DFT results

When K3Al12O4N10 [No. 121] is calculated with HSE, the computed band gap is 0.00 eV.

When PbHg3In2Te8 [No. 81] is calculated with HSE (remark: without spin-orbit coupling), the computed band gap is 0.24 eV.

When BaSr3In2O6Cl2 [Cmm2] is calculated with HSE, the computed band gap is 3.68 eV.

We ran r2SCAN+rVV10 on Bi4Cu4O4S5 [I4/mmm] and found that its computed band gap is 0.00 eV.

When Hf3Cu3Sn3Sb [R3c] is calculated with r2SCAN+rVV10, the computed band gap is 0.00 eV.

When Ag2S (α, acanthite, P21/c) is measured, the band gap is 0.9 eV (300 K, direct). When Ag2S [No. 63] is calculated with HSEsol, the computed band gap is 1.98 eV.

We ran r2SCANh on K16N16O16ClF31 [No. 1] and found that its computed band gap is 3.99 eV.

In experiments on ZrW2O8 (P213), the optical gap is 4.0 eV (at an unstated temperature). We ran HSE on ZrW2O8 [C2] and found that its computed band gap is 2.72 eV.